First-principles data

* cubic CsH (caesium hydride) (Pm3̄m): PBE+D3(BJ) G_VRH 10.02 GPa, aggregate Young's modulus Y (VRH) 24.17 GPa, C11 43.54 GPa, C12 -1.24 GPa, C44 5.45 GPa
* WC-type NbN (P-6m2), +0.5% biaxial strain in the (0001) plane: DFT (LDA) (remark: without LO-TO splitting) highest optical phonon frequency at Γ 554 1/cm
* Ge5Si7 (P3m1): revPBE hole effective mass (harmonic mean over directions) 0.130 m_0
* trigonal Al3 As2 Ga3 N3 P1 (P31m), (0001) biaxial strain, ε = -2.4%: DFT-r2SCAN average volume per atom 15.6 Å^3/atom
* triclinic Ge3 Li1 Mn2 O9 (P1̄): DFT-r2SCAN highest spin moment of any atom 4.540 μB
* Heusler MnCo₂Sb: DFT-PBEsol highest spin moment of any atom 3.401 μB, VRH Poisson's ratio 0.316, longitudinal sound velocity v_l (polycrystalline) 5.469 km s⁻¹, v_t (polycrystal) 2.837 km s⁻¹, elastic Debye temperature θ_D 401.8 K
* rhombohedral C4 Nb1 Ti3 (R3̄m), (0001) biaxial strain, ε = +2%: DFT (LDA) cell length a 3.114 angstrom, c 29.42 angstrom, volumetric mass density 5.740 g/cc, average nearest-neighbor distance ⟨d_NN⟩ 2.169 angstrom, shortest Ti nearest-neighbour distance 2.155 angstrom, maximum first-shell bond length around titanium 2.180 angstrom
* hexagonal NaO (disodium peroxide) (P6̄2m): DFT-PBEsol average volume per atom 12.3 Å^3/atom [experiment: volume = 12.40 Å³/atom (diffraction)]